DFT results

[r²SCAN] RaPaO2N (P4/mmm): volume = 17.7 Å³/atom
[r²SCAN] Ga2InRuSc4 (R-3m): volume = 18.9 Å³/atom
[r²SCAN] GaHf2N (R3m): volume = 15.4 Å³/atom
[r2SCAN+rVV10] Se5Tl2 (C2/m): volume = 27.6 Å³/atom
[r²SCAN] Ga5La5Zn2 (C2/m): volume = 25.5 Å³/atom
[r²SCAN] AgCuO4Sb (Imma): volume = 12.8 Å³/atom
[r²SCAN] CoLaMg (P-1): volume = 22.9 Å³/atom
[r2SCAN+rVV10] AcPuSe2 (R-3m): volume = 28.4 Å³/atom
[r2SCAN+rVV10] C10H22N4S2 (P21/c): volume = 9.3 Å³/atom
[r²SCAN] WAlB4 (Immm): volume = 8.6 Å³/atom
[r²SCAN] RbBi3O4I2 (Amm2): volume = 23.9 Å³/atom
[r2SCAN+U] Fe2Li8Mn2O11 (P1): volume = 9.1 Å³/atom
[r²SCAN] Au5Mn (P-62m): volume = 17.2 Å³/atom
[r2SCAN+rVV10] C2H7IN6 (Pna21): volume = 11.8 Å³/atom [measured: volume 12.54 Å³/atom (200 K, diffraction)]
[r²SCAN] Ti6Sb2N (P-3m1): volume = 16.0 Å³/atom
[r²SCAN] Ba7Ga4Ge9 (Fmm2): volume = 28.8 Å³/atom
[r2SCAN+rVV10] BaSb2Sr (Cm): volume = 37.2 Å³/atom
[r2SCAN+rVV10] FrAgS (Cmcm): volume = 33.8 Å³/atom
[r²SCAN] B2Ir2LaN2Y (P4mm): volume = 13.6 Å³/atom
[r2SCAN+rVV10] RbCu2BrCl2 (P21/m): volume = 24.1 Å³/atom
[r2SCAN+rVV10] Cl6Fr2Si (Fm-3m): volume = 30.1 Å³/atom
[r²SCAN] AuBaGe2In (I4mm): volume = 24.7 Å³/atom
[r²SCAN] As2Hf2O12S (Cc): volume = 16.2 Å³/atom
[r²SCAN] BaGeZn (P63/mmc): volume = 27.6 Å³/atom [measured: volume 27.68 Å³/atom (diffraction)]
[r2SCAN+rVV10] CaSb4Y3 (P2/c): volume = 30.1 Å³/atom
[r²SCAN] MgAgAs-type AuScSn: volume = 22.5 Å³/atom [measured: volume 22.04 Å³/atom (diffraction)]
[r2SCAN+rVV10] In4MnSe8Sn (R3m): volume = 25.9 Å³/atom
[r2SCAN+rVV10] C (Immm): volume = 10.2 Å³/atom [measured: volume 10.30 Å³/atom (diffraction)]
[r2SCAN+rVV10] PdSiTe4 (Cmc21): volume = 28.1 Å³/atom
[r²SCAN] perovskite-type BPrRh3: volume = 15.3 Å³/atom [measured: volume 14.92 Å³/atom (diffraction)]
[r²SCAN] MnSn2S4 (Cmmm): volume = 22.5 Å³/atom
[r²SCAN] Ta4WMo3 (Pmmm): volume = 16.7 Å³/atom